First-principles data

C$_{10}$H$_{24}$Br$_3$HgN (space group P$\bar{1}$) by r²SCAN+rVV10 => atomic volume 10 Å^3/atom
C$_{13}$H$_{13}$O$_5$PW (space group P$\bar{1}$) by r²SCAN+rVV10 => atomic volume 10 Å^3/atom
ScHfIr2 (space group I4/mmm) by r2SCAN => atomic volume 17 Å^3/atom
Y$_5$CS$_4$ (space group I4/mmm) by r2SCAN => atomic volume 20 Å^3/atom
SnFe$_2$BiO$_6$ (space group P1) by r²SCAN+U => atomic volume 12 Å^3/atom
PdFeF$_6$ (space group R$\bar{3}$) by r²SCAN+U => atomic volume 13 Å^3/atom
SnPd$_3$Ca$_2$ (space group R$\bar{3}$m) by r2SCAN => atomic volume 20 Å^3/atom
CrMnB4 (space group P6/mmm) by r2SCAN => atomic volume 8 Å^3/atom
Ca2FeAl2Si3O13 (space group P21/m) by r²SCAN+U => atomic volume 11 Å^3/atom
Ga$_2$AuPd$_8$ (space group C2/m) by r2SCAN => atomic volume 15 Å^3/atom
AgCeBaSe$_2$S (space group Cmcm) by r²SCAN+rVV10 => atomic volume 27 Å^3/atom
Hf3Ti2In4 (space group C2/m) by r2SCAN => atomic volume 21 Å^3/atom
Mn3Ni12In (space group P4/mmm) by r2SCAN => atomic volume 12 Å^3/atom
Cu$_{10}$Sb$_3$ (space group P6$_3$/m) by r2SCAN => atomic volume 14 Å^3/atom
In$_3$Zn$_{11}$ (space group Immm) by r2SCAN => atomic volume 17 Å^3/atom
Ga$_3$RhSc$_4$ (space group P4/mmm) by r2SCAN => atomic volume 18 Å^3/atom
PbAgNaF$_6$ (space group P4$_2$nm) by r2SCAN => atomic volume 16 Å^3/atom
La4Bi2SbN2 (space group C2/m) by r²SCAN+rVV10 => atomic volume 29 Å^3/atom
Na$_2$Se·5H$_2$O (space group Cmcm) by r²SCAN+rVV10 => atomic volume 10 Å^3/atom
Zn$_2$Pt$_3$Mo (space group P4/mmm) by r2SCAN => atomic volume 15 Å^3/atom
Zn$_5$Au$_2$Ag$_2$ (space group C2/m) by r2SCAN => atomic volume 16 Å^3/atom
Bi$_6$La$_5$Sr (space group C2/m) by r²SCAN+rVV10 => atomic volume 37 Å^3/atom
Ti2CuAu (space group P4/mmm) by r2SCAN => atomic volume 16 Å^3/atom
GaSr$_2$SbO$_6$ (space group P2$_1$/c) by r2SCAN => atomic volume 12 Å^3/atom
Ni$_3$Tl$_2$F$_8$ (space group C2/m) by r²SCAN+U => atomic volume 16 Å^3/atom
Pt$_{15}$Mn$_4$Hf (space group P4/mmm) by r2SCAN => atomic volume 15 Å^3/atom
tantalum (space group P6$_3$/mmc) by r2SCAN => atomic volume 19 Å^3/atom [measured: Ta (P-421m): volume = 18.44 Å³/atom (295 K, diffraction)]
TaNb2In (space group P4/mmm) by r2SCAN => atomic volume 19 Å^3/atom
Ga$_3$Zn$_2$Ba (space group P6/mmm) by r2SCAN => atomic volume 21 Å^3/atom
Fe$_6$V$_7$ (space group R$\bar{3}$m) by r2SCAN => atomic volume 12 Å^3/atom
Ba2RhIrSn4 (space group Amm2) by r2SCAN => atomic volume 27 Å^3/atom
NiFe$_3$As$_2$ (space group Pmc2$_1$) by r2SCAN => atomic volume 14 Å^3/atom